First-principles data

According to HSE06, ZnIn2TeS3 (P2/m) has a calculated direct band gap of 1.65 eV.
According to HSE06+D3, Zn4Te3Se (P-43m) has a calculated direct band gap of 2.15 eV, a calculated SOC-corrected band gap of 1.87 eV, a density of 5.74 g/cm³ and a formation energy with respect to competing phases of 17 meV per atom.
At the HSE06 level, ZrTeS (P3m1, no. 156) shows a calculated direct band gap of 0.85 eV and a calculated SOC-corrected band gap of 0.00 eV.
At the r²SCAN+U level, Co10SnGe2O16 (R-3m, no. 166) shows a calculated direct band gap of 2.53 eV and a calculated SOC-corrected band gap of 2.35 eV.
At the HSE06 level, Ag2Al2Se3S (C2) shows a calculated direct band gap of 2.49 eV, a calculated SOC-corrected band gap of 2.45 eV, a density of 4.68 g/cm³ and a formation energy with respect to competing phases of 4 meV per atom.
According to HSE06, GeSb4S8 (F-43m, no. 216) has a calculated direct band gap of 1.91 eV and a calculated SOC-corrected band gap of 1.39 eV.
At the HSE06 level, Ga3AsS3 (Cm, no. 8) shows a calculated direct band gap of 1.96 eV and a calculated SOC-corrected band gap of 1.85 eV.
According to HSE06, BiAuO2 (P21/m, no. 11) has a calculated direct band gap of 2.45 eV and a calculated SOC-corrected band gap of 1.59 eV.
According to HSE06, LaAsOS2 (P21/c, no. 14) has a calculated direct band gap of 2.51 eV and a calculated SOC-corrected band gap of 2.40 eV.
At the HSE06 level, strontium zinc tungstate (P21/c, no. 14) shows a calculated direct band gap of 4.78 eV.
According to HSE06, LiLa2CuW4O16 (P1, no. 1) has a calculated direct band gap of 2.92 eV, a calculated SOC-corrected band gap of 2.85 eV, a density of 6.82 g/cm³ and a formation energy with respect to competing phases of 7 meV per atom.
According to HSE06, Sr5Mo2N7 (P-1, no. 2) has a calculated direct band gap of 2.10 eV and a calculated SOC-corrected band gap of 2.09 eV.
According to HSE06, Nb2MoO8 (P1, no. 1) has a calculated direct band gap of 3.79 eV.
At the HSE06+D3 level, Tl4AgBr4F (Immm, no. 71) shows a calculated direct band gap of 2.75 eV, a calculated SOC-corrected band gap of 2.39 eV, a density of 6.85 g/cm³ and a formation energy with respect to competing phases of 62 meV per atom.
At the r²SCAN+U level, MnAlSiO5 (Pnma, no. 62) shows a calculated direct band gap of 2.10 eV.
At the HSE06 level, Sr4GeN4 (C2/c, no. 15) shows a calculated direct band gap of 2.07 eV and a calculated SOC-corrected band gap of 1.98 eV.
At the HSE06 level, Ga5P3Te3 (Cc, no. 9) shows a calculated direct band gap of 0.93 eV, a density of 5.01 g/cm³ and a formation energy with respect to competing phases of 38 meV per atom.
According to HSE06, AgMnBr4 (P21/c) has a calculated direct band gap of 0.77 eV.
At the HSE06 level, KMgBi (P4/nmm) shows a calculated direct band gap of 0.98 eV and a calculated SOC-corrected band gap of 0.37 eV. In experiments on it, the band gap is 0.02 eV (single crystal, 5.2 K, scanning tunnelling spectroscopy).
According to HSE06, ordered CdTe0.25Se0.75 (Pmm2, no. 25) has a calculated direct band gap of 1.24 eV, a calculated SOC-corrected band gap of 1.09 eV, a density of 5.55 g/cm³ and a formation energy with respect to competing phases of 10 meV per atom.
At the HSE06 level, Ga2GeTe (P-4m2) shows a calculated direct band gap of 1.17 eV.
According to HSE06, Sn2Sb2Te5 (P-3m1) has a calculated direct band gap of 0.44 eV.
According to HSE06, YAsTe (Pnma, no. 62) has a calculated direct band gap of 0.59 eV.
At the HSE06 level, K4HfS4 (P42/nmc, no. 137) shows a calculated direct band gap of 4.27 eV.
According to HSE06, M'-type gadolinium tantalate has a calculated direct band gap of 6.09 eV and a calculated SOC-corrected band gap of 5.62 eV.
At the HSE06 level, CaTaO2N (Pnma) shows a calculated direct band gap of 1.87 eV. In experiments on it, the band gap is 2.4 eV (perovskite).
According to HSE06, CaFe2O4-type strontium yttrium oxide has a calculated direct band gap of 5.33 eV, a calculated SOC-corrected band gap of 5.33 eV, a density of 5.36 g/cm³ and a formation energy with respect to competing phases of 1 meV per atom. In experiments on SrY2O4 (Pnma), the band gap is 6.1 eV (vacuum-ultraviolet reflectance) and the density is 5.28 g/cm³ (polycrystal, 298 K, 98.8% dense, geometric measurement).
At the HSE06 level, Bi2GeTe4 (R3m, no. 160) shows a calculated direct band gap of 0.60 eV and a calculated SOC-corrected band gap of 0.00 eV. When Bi2GeTe4 (R-3m) is measured, the band gap is 0.2 eV (0 K). When Bi2GeTe4 (alloy, R-3m) is measured, the band gap is 0.18 eV (10 K, photon-energy-dependent ARPES).
At the HSE06 level, ordered Mg0.25Hg0.25Zn0.5S (I-42m, no. 121) shows a calculated direct band gap of 2.69 eV.
At the r²SCAN level, ZnGeAsP (I212121, no. 24) shows a calculated direct band gap of 1.22 eV.
According to HSE06, K3AlSe3 (P21/c, no. 14) has a calculated direct band gap of 3.58 eV and a calculated SOC-corrected band gap of 3.39 eV.
According to HSE06, Na3Mg2SbO6 (C2/m) has a calculated direct band gap of 5.34 eV, a density of 4.22 g/cm³ and a formation energy with respect to competing phases of -36 meV per atom.